[rVV10] CdSnSCl2 [Cmcm], freestanding sheet, 2 layers thick: E_vac − E_VBM = 5.9 eV
[DFT (r2SCAN)] orthorhombic perovskite SrSnO3 [Pnma], (001) face, 5.7-Å-thick slab: E_vac − E_VBM = 5.2 eV; vs expt.: SrSnO3 (Pnma): ionisation energy = 7.923 eV (film, 11 nm, in situ UPS)
[DFT (r2SCAN)] ordered Ba0.25Sr0.75S [P4/mmm], (110) face, 15.2-Å-thick slab: E_vac − E_VBM = 4.5 eV
[r2SCAN+SOC] BaHfAs2 [R-3m], (11-20) surface, 8.0 Å film: E_vac − E_VBM = 3.5 eV